DFT results

Task: estimate the r²SCAN+U result for geikielite (magnesium titanium trioxide) (R-3, no. 148).
Answer: formation enthalpy -3.3 eV/atom
When MgTiO3 (R-3) is measured, the formation enthalpy is -1570 kJ/mol (298 K, Kubaschewski's thermochemical tables).

Task: estimate the PBE+U result for Cs2NaCeF6 (Fm-3m) (remark: without LO-TO splitting).
Answer: highest-frequency Γ mode without LO–TO splitting 434 cm⁻¹